Calculated properties

Li4NCl (space group R-3m) (+0.5% biaxial strain in the (0001) plane) was studied in GLLB-SC, where its theoretical E_g^dir equals 4.243 eV.

Within r2SCAN+SOC, stannite Cu2ZnSiS4 (space group I-42m, tetragonal) is found to have a V/N of 17.9 Å3/atom. Experimentally, Cu2ZnSiS4 (Pmn21) has a volume of 18.26 Å³/atom (296 K, diffraction).

cubic MgNi2Al (space group Fm-3m, cubic) was studied in WC, where its theoretical bandgap energy equals 0.00 eV.

Within r2SCAN, Al4NP2Bi (space group P-4m2) is found to have a theoretical bandgap energy of 0.00 eV.

Within LAK, tetragonal K2AlGaSe4 (space group I-4, tetragonal) is found to have a m_e* of 0.32 m_e.

Within PET-MAD-S 1.6 (machine-learned potential), MoAs2 (space group C2/m) (-1.6% biaxial strain in the (001) plane) (remark: without LO-TO splitting) is found to have a highest-frequency Γ mode without LO–TO splitting of 284 cm-1.

Within r2SCAN+rVV10, In2SnPb (space group I-4m2) (-2% uniaxial strain along [010]) is found to have a V/N of 27.3 Å3/atom.

Within optB86b-vdW, orthorhombic Pd5Zn (space group Cmmm, orthorhombic) is found to have a mean density of states in a window of roughly ±0.2 eV centred on E_F of 1.065 states/eV per atom.

Mo3WO12 (space group Cm) (-2.4% biaxial strain in the (001) plane) was studied in r2SCAN, where its maximum first-shell bond length around molybdenum equals 1.813 Å.

tetragonal CaAl2Te4 (space group I422, tetragonal) was studied in r2SCAN, where its m_e* equals 0.30 m_e.

trigonal MgCd3Zn2Se6 (space group P3m1, trigonal) (biaxial ε_∥ = +1.6%, (11-20) plane) was studied in PET-OMat-S (machine-learned potential), where its V/N equals 27.8 Å3/atom.

Within GW (G0W0@PBEsol), trigonal CdSnF6 (space group P312, trigonal) is found to have a theoretical bandgap energy of 7.23 eV.